orthorhombic stannous fluoride | DD-r2SCANH with spin-orbit coupling | DD-r²SCANH direct–fundamental gap difference Eg,dir − Eg 0.68 eV
Pa2SnO6 (P-31m, no. 162) | r2SCAN+rVV10 | mean atomic volume 16.3 Å^3/atom
Ir2Al2Ge (P-3m1, no. 164) | r²SCAN | mean atomic volume 15.6 Å^3/atom
Ba3MgTe2F4 (I-4m2) | r2SCAN with independent particles and HSE06's gap, at long wavelengths | static birefringence Δn (IPA) 0.050 | zero-frequency IPA refractive index n(0) 2.02
AgTeS (P213, no. 198) | r²SCAN | D_calc 6.13 g/cm³ | energy above the convex hull of competing phases 46 meV atom⁻¹ | cohesive energy Ec 2.73 eV atom⁻¹ | density of states at the Fermi energy 0.57 per eV per atom
ScIn3Br6 (R-3) | vdW-DF-cx | mean atomic volume 33.5 Å^3/atom
LaW2O6 (P4/mmm, no. 123) | r2SCAN, from the Fermi surface | ⟨ħω_p⟩ 3.06 eV
IrSb2 (P21/c, no. 14) | r²SCAN | D_calc 10.78 g/cm³ | energy above the convex hull of competing phases -76 meV atom⁻¹ | cohesive energy Ec 4.51 eV atom⁻¹ [measured: density = 11.17 g/cm³ (arsenopyrite, 298 K)]
Ba4Al4Si4H3 (P3m1, no. 156) | r²SCAN | mean atomic volume 22.5 Å^3/atom
K3TlF4 (Fmm2) | r²SCAN | D_calc 4.20 g/cm³ | energy above the convex hull of competing phases 14 meV atom⁻¹
LiAlS2 (Pna21) | r²SCAN | electronic contribution to the dielectric constant 3.99 | lowest zone-centre optical mode frequency 97 cm⁻¹ | highest Γ-point phonon frequency including LO–TO splitting 528 cm⁻¹ | average frequency of the IR-active modes 379 cm⁻¹
Ag2CuSbS4 (Pmn21, no. 31) | HSE | calculated bandgap energy 0.82 eV
ordered Cs0.25Li0.75F (P-62c, no. 190) | HSE | calculated Eg^dir 8.22 eV
RbSnSiH (P3m1, no. 156) | HSE | calculated Eg^dir 1.55 eV | D_calc 3.71 g/cm³ | energy above the convex hull of competing phases 55 meV atom⁻¹
Li2AgIn (F-43m, no. 216) | r²SCAN | highest Γ-point phonon frequency without LO–TO splitting 346 cm⁻¹ | wavenumber of the softest optical phonon 120 cm⁻¹ | RMS phonon frequency 219 cm⁻¹
Ba3Sr2Ge3 (Fmm2, no. 42) | r²SCAN | total magnetic moment per atom 0.00 μB/atom
CaHSeI (C2/m, no. 12) | r2SCAN+rVV10 | enthalpy of formation -1.25 eV atom⁻¹
CsHS (P4/nmm) | HSE | calculated Eg^dir 4.18 eV
Li2ZnMo2N4 (P63mc, no. 186) | r²SCAN | enthalpy of formation -0.63 eV atom⁻¹
SnIrSe (P213) | the learned potential PET-MAD, at its own relaxed structure and not DFT's | volume of the structure optimised with an ML potential alone 20.44 Å^3/atom | formation energy of the structure optimised solely with a machine-learnt potential -0.297 eV atom⁻¹ | energy above the convex hull after relaxation with a machine-learned potential alone 181 meV atom⁻¹
BaSnTe2 (R-3m) | r2SCAN+rVV10 | calculated bandgap energy 1.53 eV
YCo4B (P6/mmm, no. 191) | r²SCAN | mean atomic volume 12.3 Å^3/atom [measured: volume = 12.54 Å³/atom (diffraction)]
Nb2CS MAX phase | r²SCAN | rms group velocity of electrons at the Fermi energy 5.27 10⁵ m/s | maximum-to-minimum plasma frequency ratio 1.94
NaAu(IO3)4 (C2, no. 5) | HSE | calculated bandgap energy 3.75 eV [measured: NaAu(IO3)4 (P1): band gap = 2.6 eV]
strontium plumbate (R3c, no. 161) | r²SCAN (remark: without LO-TO splitting) | highest optical phonon frequency at Γ 616 cm⁻¹
LiMgIn (Pnma, no. 62) | r²SCAN | lowest intraband plasma frequency over all polarization directions 2.64 eV | plasma frequency maximized over polarization directions 4.70 eV | rms group velocity of electrons at the Fermi energy 8.14 10⁵ m/s | resistivity scaling figure of merit ρ0 × λ 25.2 10⁻¹⁶ Ω m² | product of bulk resistivity and mean free path along the most favourable axis 19.2 10⁻¹⁶ Ω m² | ρλ along the worst axis 53.0 10⁻¹⁶ Ω m²
Na2SrTa2O7 (I4/mmm, no. 139) | r²SCAN (remark: without LO-TO splitting) | highest optical phonon frequency at Γ 852 cm⁻¹
lithium aluminum hydride (P21/c, no. 14) | r²SCAN | total magnetic moment per atom 0.00 μB/atom
Na7Au3O2 (I4/mmm) | r2SCAN+rVV10 | mean atomic volume 19.9 Å^3/atom
CaZrH4 (P4/mmm, no. 123) | r²SCAN | total magnetic moment per atom 0.00 μB/atom
CsTlRe2O8 (R-3, no. 148) | r²SCAN | electronic contribution to the dielectric constant 2.96
AgIn2Te3I (Cm, no. 8) | HSE | calculated bandgap energy 1.23 eV